r2SCAN gives VMnP in P-62m a 400–700 nm absorption cross section per volume of a sphere in water in the small-particle limit of 15 μm²/μm³ and a 700–1350 nm absorption cross section per volume of a sphere in water in the small-particle limit of 3.8 μm²/μm³.

r2SCAN predicts that CsRbSiO3 in C2/m has a shortest Si–O distance of 1.59 Å, a shortest Rb–O distance of 2.87 Å and a shortest Cs–O distance of 2.98 Å.

r2SCAN gives BaCo2Sn8 in Cccm a shortest Co–Sn distance of 2.55 Å, a smallest tin–tin separation d_min of 2.91 Å and a shortest Ba–Sn distance of 3.55 Å.

r2SCAN predicts that K2U3O8(TeO3)2 in P-1 has an average volume per atom of 17 Å3/atom. As measured, it has a volume of 16.63 Å³/atom (diffraction).

r2SCAN gives CeGe2O6 in C2/c an energy separation ΔE to the next valence band of 0.02 eV.

r2SCAN predicts that CoNi2Ga4 in I4/mmm has a Ga 4p electron count per atom (filled states) of 2.3 and a DOS-weighted average of E − EF over occupied Ga 4p states of -4.48 eV.

r2SCAN gives L-LiTa3O8 a bulk modulus K of 120 GPa.

r2SCAN predicts that TiMnAu4 in P4/mmm has a perceptual lightness L* of 74, an a* coordinate in CIELAB color space of 1, a b* value of -1 and a chroma C* of 1.

r2SCAN gives LaAg4In in F-43m an In 5s electron count per atom (filled states) of 1.3, a band center ε_5s − E_VBM of occupied In states of -5.39 eV, an In 5p electron count per atom (filled states) of 2.6 and a band center ε_5p − E_VBM of occupied In states of -1.96 eV.

r2SCAN gives Mg3Zr in Pm-3m a 400–700 nm absorption cross section per volume of a sphere in water in the small-particle limit of 16 μm²/μm³ and a 700–1350 nm absorption cross section per volume of a sphere in water in the small-particle limit of 6.8 μm²/μm³.

r2SCAN gives Zr2Pd4In3 in P-3m1 an unscreened free-electron (Drude) plasma energy of 3.29 eV, a lowest of the three principal unscreened plasma energies of 3.00 eV, a lowest plasmon frequency of 12.38 eV, an opaque-surface solar absorptance α_sol of 47 %, a luminous transmittance of a 10 nm thick film of 28 % and a hyperbolic window width of 0.00 eV.

r2SCAN gives Sr3Tc2O7 in I4/mmm an in-plane (ab) electron effective mass of 1.1 m_e and an effective mass of electrons along the crystallographic c axis of 28 m_e.

HSE06 gives CrTiTaO6 in P-31c a magnitude of the largest Cr magnetic moment within atomic spheres of 2.52 μ_B.

r2SCAN predicts that BaNiZr2N4 in Cmcm has a barium 5d density of states at the Fermi energy per eV per barium atom of 0.033, a nickel 3d density of states at the Fermi energy per eV per nickel atom of 0.47, a zirconium 4d density of states at the Fermi energy per eV per zirconium atom of 0.045 and a nitrogen 2p density of states at the Fermi energy per eV per nitrogen atom of 0.091.

r2SCAN+rVV10 shifted to the HSE06 gap gives CsTmZnS3 in Cmcm (remark: 4f levels left out) a direct absorption edge (α = 1 μm⁻¹) of 3.78 eV, a computed E_onset − Eg of 0.11 eV, a direct absorption edge (α = 10 μm⁻¹) of 4.49 eV, an α_direct at λ = 589 nm of 0.00 per μm and a limiting efficiency of a 0.5-micrometre-thick solar cell based on the direct absorption spectrum of 0.3 %.

r2SCAN predicts that Cu3SnSeS3 in Cm has a N(EF) of 0.50 per eV per atom.

HSE06 gives Ba2InTiS5 in Cmc21 a computed E_gap of 2.3 eV.

r2SCAN+rVV10 predicts that NaLiThBr6 in P-31c has a shortest Li–Br distance of 2.74 Å, a shortest Th–Br distance of 2.84 Å and a shortest Na–Br distance of 2.95 Å.

r2SCAN predicts that Pt2Ga2Al in P-3m1 has a Re(ε) at 633 nm of 5.8 and an imaginary permittivity ε″ at 633 nm of 14.

r2SCAN gives 2H-silver aluminate an effective mass of holes in the a–b plane of 2.6 m_e and a hole eff. mass (c direction) of 2.6 m_e.

r2SCAN+rVV10 predicts that Y6AlTe5 in C2/m has a Vzz at the Al nucleus of 0.12 ×10²¹ V/m², an Al quadrupolar asymmetry parameter ηQ of 0.80, a magnitude of e²qQ/h at the Al site of 0.419 MHz and a highest pure quadrupole resonance frequency of aluminum of 0.115 MHz.

r2SCAN predicts that Nb2NiAs in P21/m has a shortest Ni–As distance of 2.30 Å and a shortest Nb–Ni distance of 2.60 Å.

r2SCAN predicts that YAgAu3 in P21/m has an average Bader volume per Y atom of 13.9 Å3, an average Bader volume per Ag atom of 17.9 Å3 and an average Bader volume per Au atom of 21.7 Å3.

r2SCAN gives CaMgPt2P2 in Pmc21 a bulk modulus K of 110 GPa.